Computed values

According to MACE-MPA-0 (machine-learned potential), rutile TiO2 (P42/mnm) (+3% uniaxial strain along [001]) has a mean atomic volume of 10.8 Å3/atom. Experiment gives unstrained TiO2 (P42/mnm) a volume of 10.39 Å³/atom (300 K, diffraction).
According to GFN1-xTB (tight binding), NbW3S8 (#187) has a lowest optical phonon frequency at Γ (imaginary shown as negative) of 13.07 cm-1.
At the DFT-PBEsol level, InGaAlN3 (#156) shows a calculated direct band gap of 0.740 eV.
According to DFT (LDA), ScTaCl8 (#3) has an E_f of -1.80 eV per atom.
According to DFT-PBEsol, Cd2SeTe (#166) (-2.4% isotropic strain within the (0001) plane) has a density of states within about 0.2 eV of the Fermi energy of 0.278 states/eV per atom, an average v_F of 5.714 10⁵ m/s, an elastic strain energy of 8.588 meV atom⁻¹ and an average in-plane stress (tensile positive) of -2.304 GPa.
According to PET-OMat-S (machine-learned potential), In4P2NSb (#160) (-0.5% isotropic strain within the (0001) plane) has a mean atomic volume of 25.6 Å3/atom.
According to SevenNet-l3i5 (machine-learned potential), ZnAl6SnN8 (#6) has a mean atomic volume of 11.4 Å3/atom.
At the DFT (LDA) level, TiMoN2 (#187) (ε_[0001] = +1.5%, uniaxial) shows a density of states within about 0.2 eV of the Fermi energy of 0.436 states/eV per atom.